Calculated properties

LaB6 in Pm-3m
functional: DFT (r2SCAN)
remark: without LO-TO splitting
maximum zone-center phonon frequency (no LO-TO splitting): 1257 cm^-1
experimental value: highest zone-centre phonon = 1258 cm⁻¹ (A1g, highest Raman-active mode, Raman scattering)

W3SnSSe7 in P3m1, -0.8% biaxial strain in the (0001) plane
functional: PBE+D3(BJ)
lattice strain perpendicular to the (0001) planes: 0.294 %

Ag₅In₃O₄ in Pm
functional: SevenNet-l3i5 (machine-learned potential)
remark: without LO-TO splitting
maximum zone-center phonon frequency (no LO-TO splitting): 430 cm^-1

FeNiB2 in Pmc21, -2.25% uniaxial strain along [100]
functional: DFT (PBE)
remark: doubtful
mean density of states in a window of roughly ±0.2 eV centred on EF: 0.384 states/eV per atom

CdPb₃S₄ in R-3m, biaxially strained by +3% in the (0001) plane
functional: DFT-LDA
remark: doubtful: the gap is so narrow that the bands may be inverted
electron effective mass: 0.15 m_e

MoNbN₂Br₂ in P-6m2, with the lattice vectors of NbMoN₂I₂
functional: optB88-vdW
mean density of states in a window of roughly ±0.2 eV centred on EF: 0.894 states/eV per atom

CoPdSn4 in P4/mmm
functional: DFT (PBE)
mean density of states in a window of roughly ±0.2 eV centred on EF: 0.427 states/eV per atom

Ge₂N₂O in Cmc2₁
functional: DFT (PBEsol)
density: 4.539 g/cc
average nearest-neighbor distance: 1.790 Å
cell parameter a: 9.344 Å
unit cell dimension b: 5.783 Å
length of lattice vector c: 5.126 Å
average nearest-neighbor distance at the 4-coordinate Ge site: 1.816 Å
experimental value: a = 9.312, b = 5.755, c = 5.105 Å (time-of-flight neutron diffraction, on the paper's own axes)

ordered Ga₀.₂₅Al₀.₇₅N in P-4m2, biaxially strained by -3.6% in the (110) plane
functional: BLYP
atomic volume: 10.8 Å³ per atom

GeSnO3 in Pm-3m, on the lattice of GeTiO3
functional: vdW-DF-cx
B0: 289 GPa

Mn6Mg2CN in P4/mmm
functional: DFT (PBE)
mean density of states in a window of roughly ±0.2 eV centred on EF: 0.982 states/eV per atom
spin polarisation of the electronic states near the Fermi level: -30.35 %
highest spin moment of any atom: 1.812 Bohr magnetons

TiPBr in P3m1, -1.5% biaxial (0001) strain at constant perpendicular cell length
functional: PBE+D3(BJ)
remark: doubtful
⟨ε∞⟩: 16.72
isotropically averaged refractive index n(λ → ∞): 4.089

CdPb₂Se₃ in P-3m1
functional: DFT-LDA
atomic volume: 25.3 Å³ per atom

Pd₃Pt₃GeSi₂ in Amm2, biaxially strained by +2.4% in the (001) plane
functional: DFT (PBEsol)
maximum first-shell Pd–neighbour separation r_max: 2.852 Å
lattice strain perpendicular to the (001) planes: -3.483 %

Pb₃Ge₅S₃Se₅, isolated sheet
functional: DFT (PBEsol)
remark: doubtful
E_vac − E_CBM: 4.32 eV

TiSiTe₂ in Pmm2
functional: DFT-LDA
remark: doubtful: it includes the strain energy of another functional's geometry
formation enthalpy: -0.21 eV/atom

ordered Sn₁.₅Ge₀.₅C in I-4m2, [110] axis strained uniaxially by -1%
functional: DFT (PBE)
E_strain: 0.688 meV/atom
σ (uniaxial, tension positive): -0.864 GPa

ScTaO4 in Cmmm
functional: DFT (r2SCAN)
remark: doubtful
electron effective mass: 0.86 m_e

hexagonal CdTe
functional: PBEsol+D3
single-crystal elastic constant C33: 74.25 GPa
single-crystal elastic constant C44: 11.26 GPa
isotropic Poisson ratio (VRH): 0.368
longitudinal sound velocity vl (polycrystalline): 3.242 km s⁻¹
isotropic aggregate VS: 1.480 km s⁻¹
Debye temperature ΘD from the average sound velocity: 155.2 K
experimental value: CdTe (F-43m): Poisson's ratio = 0.4, longitudinal speed of sound = 3.08 km/s; CdTe (zincblende, F-43m): transverse speed of sound = 1.7 km/s (300 K), Debye temperature = 160 K (calorimetric, low-temperature limit)

In2Te3, sheet, on the lattice of Sb2Te3
functional: PBEsol+D3
valence band maximum below the vacuum level: 4.86 eV

In₉Co₂K in P6/mmm
functional: DFT (PBE)
lowest Γ-point phonon frequency excluding acoustic modes (imaginary reported as negative): 28.26 cm^-1

Hf3VCN3 in Amm2
functional: DFT (PBEsol)
remark: doubtful: it includes the strain energy of another functional's geometry
formation enthalpy: -1.48 eV/atom

In₆P₂As₃Sb in Cm
functional: GFN1-xTB (tight binding)
remark: without LO-TO splitting
maximum zone-center phonon frequency (no LO-TO splitting): 336 cm^-1

wurtzite BeO in P6₃mc
functional: GW (G₀W₀@PBEsol)
calculated band-gap energy: 10.37 eV
experimental value: band gap = 10.6 eV

Al₁₂Mo₂NbTa in Pmmm
functional: DFT (r2SCAN)
cell parameter a: 3.791 Å
unit cell dimension b: 7.660 Å
length of lattice vector c: 8.412 Å
density: 5.367 g/cc
average nearest-neighbor distance: 2.685 Å

As₂Te₃, isolated sheet, +4.8% equibiaxial in-plane strain
functional: PBE+D3(BJ)
E_vac − E_CBM: 4.75 eV

NdLaO₃ in P3m1
functional: DFT-LDA
net magnetization: 0.60 μB per atom

WMoS3Te in P3m1
functional: DFT-LDA
remark: doubtful: it includes the strain energy of another functional's geometry
formation enthalpy: -0.76 eV/atom

Zn₄SnSSe₄ in C2/m
functional: PET-OMat-S (machine-learned potential)
formation enthalpy: -0.42 eV/atom

ordered Cd₀.₅Hg₀.₅Te in P3m1, 38% unlike-species pairs, P3m1 ordering
functional: DFT-LDA
calculated band-gap energy: 0.00 eV

Al5P2As3 in R3m
functional: PBE+D3
lowest Γ-point phonon frequency excluding acoustic modes (imaginary reported as negative): 55.18 cm^-1

NbWS₃Te in P-6m2
functional: DFT-LDA
remark: doubtful: it includes the strain energy of another functional's geometry
formation enthalpy: -0.86 eV/atom